DFT results

Se4 Sn1 W1 (P-6m2), biaxial ε_∥ = +2.4%, (0001) plane
functional: rev-vdW-DF2
lattice constant a: 3.592 Å
lattice constant c: 12.66 Å
density: 7.257 g/cm³
mean distance to the nearest neighbour: 2.672 Å
shortest distance from Se to its first shell of neighbours: 2.614 Å
longest distance from Se to its first shell of neighbours: 2.730 Å

cubic perovskite sodium magnesium trifluoride
functional: PBE+D3(BJ)
volume: 12.1 Å³/atom
experimental value: NaMgF3 (Pnma): volume = 11.16 Å³/atom (75 K, diffraction)

TiZrO4 (Cmmm), at 5 GPa
functional: GGA-PBEsol
calculated band gap: 2.16 eV
experimental value: TiZrO4 (alloy, Pbcn) at ambient pressure: band gap = 3.65 eV (diffuse reflectance at room temperature)

C (carbon), 2D sheet, uniaxially strained in-plane by +1%, normal to a shortest lattice vector
functional: HSE03
calculated band gap: 0.00 eV

TaWO5 (Pmma)
functional: GGA-PBE
density of states within about 0.4 eV of the Fermi level: 0.261 states/eV per atom

Co6 Nb1 Ta1 (P-6m2)
functional: GGA-PBEsol
density: 11.23 g/cm³
mean distance to the nearest neighbour: 2.457 Å
lattice constant a: 5.108 Å
lattice constant c: 4.105 Å
mean distance from the Nb site to its 12 nearest neighbours: 2.563 Å

As2 Au1 Mn1 Sr1 (I-4m2), +5.4% [001]/[100] shear strain
functional: GGA-PBEsol
mean distance to the nearest neighbour: 2.693 Å
shortest distance from Mn to its first shell of neighbours: 2.543 Å
longest distance from Mn to its first shell of neighbours: 2.620 Å

Mn4 Se1 Te3 (P4mm)
functional: optB88-vdW
remark: not the ground state
density of states within about 0.2 eV of the Fermi level: 0.732 states/eV per atom
spin polarisation near the Fermi level: 50.70 %
largest spin moment on one atom: 1.669 μB

Ag3Bi (Pm-3m)
functional: WC
volume: 20.0 Å³/atom

S4 Sn1 V1 (P-3m1)
functional: r²SCAN+rVV10
largest spin moment on one atom: 1.280 μB

ZnO (zinc monoxide) (F-43m)
functional: r²SCAN
bulk modulus: 153 GPa
experimental value: ZnO (hexagonal, P63mc): bulk modulus = 143.5 GPa (single crystal, 293 K, Reuss value from single-crystal elastic constants)

BiSeCl (Pnma)
functional: GLLB-SC
hole mass (harmonic mean over directions): 1.267 m_e

cubic titanium(IV) oxide (Fm-3m)
functional: SevenNet-l3i5 (machine-learned potential)
volume: 9.4 Å³/atom
experimental value: TiO2 (P42/mnm): volume = 10.39 Å³/atom (300 K, diffraction)

Se8 Si1 Ti3 (C2/m), biaxial ε_∥ = -0.8%, (100) plane
functional: GGA-PBEsol
density of states within about 0.4 eV of the Fermi level: 0.354 states/eV per atom
energy relative to the unstrained cell: 1.072 meV/atom
mean in-plane stress, positive in tension: -1.027 GPa

Hf1 Hg1 N1 Sb1 (P3m1), with the lattice vectors of HgTiNSb
functional: GGA-PBE
mean Fermi velocity: 3.645 10⁵ m/s

Pt1 Ru2 (R32)
functional: r²SCAN+rVV10
remark: doubtful: it includes the strain energy of another functional's geometry
formation energy: 0.07 eV/atom

Bi2 Cr1 Mn1 Yb1 (P3m1), biaxial ε_∥ = +2%, (0001) plane
functional: PET-OMat-S (machine-learned potential)
remark: doubtful: it relaxed to a cell whose proportions differ from the given one's by over 8%
volume: 26.8 Å³/atom

PdReTe4 (P-3m1), at 6 GPa
functional: r²SCAN
density of states within about 0.2 eV of the Fermi level: 0.832 states/eV per atom

Sr2HfTiO6 (Fm-3m), -1.2% uniaxial strain along [001]
functional: GGA-PBE
volume: 13.2 Å³/atom

B1 Fe4 Mn8 (Fd-3m)
functional: GGA-PBE
volume: 12.0 Å³/atom

TlAlH4 (I4/mcm), +3% biaxial strain in the (001) plane
functional: PW91
volume: 12.4 Å³/atom

Ag1 O1 Rb1 (I4/mmm), with the lattice vectors of CsAgO
functional: PBE+D3(BJ)
remark: doubtful
hole mass (harmonic mean over directions): 3.889 m_e

bismuthinite (bismuth sulphide), biaxial ε_∥ = -1.2%, (001) plane
functional: PBE+D3(BJ)
energy relative to the unstrained cell: 2.094 meV/atom
mean in-plane stress, positive in tension: -1.072 GPa

Hf1 N2 Ta1 (P-6m2), +1% [0001] uniaxial strain
functional: GGA-PBEsol
mean transverse strain: -0.219 %

Pt4SiGe3 (Pm)
functional: GGA-PBE
remark: doubtful: it includes the strain energy of another functional's geometry
formation energy: -0.50 eV/atom

ScTaCl8 (P2)
functional: optB88-vdW
volume: 26.0 Å³/atom

Zn4SeO7 (F-43m)
functional: PET-MAD-S 1.6 (machine-learned potential)
remark: without LO-TO splitting
highest zone-center phonon: 672 cm-1

Ba1 Ca1 O6 Zr2 (P4/mmm)
functional: LDA
formation energy: -3.78 eV/atom

Cu3PS4 (copper(I) tetrathiophosphate) (Pc)
functional: GGA-PBEsol
volume: 17.4 Å³/atom
experimental value: Cu3PS4 (Pmn21): volume = 17.52 Å³/atom (diffraction)

Sb2SeTe2, sheet, +3% uniaxial strain along a shortest lattice vector, other dimensions held
functional: HSE06@PBE
electron affinity: 4.50 eV

Mo1 S1 Se1 (P-3m1), biaxial ε_∥ = -1.5%, (0001) plane
functional: GW (G0W0 from PBE)
remark: doubtful
calculated band gap: 1.08 eV
experimental value: Mo1 S1 Se1 (P3m1): optical gap = 1.68 eV (film, 1 layer, photoluminescence)

Hg3Zn2CdS3Se3 (P31m)
functional: r²SCAN
hole mass (harmonic mean over directions): 0.177 m_e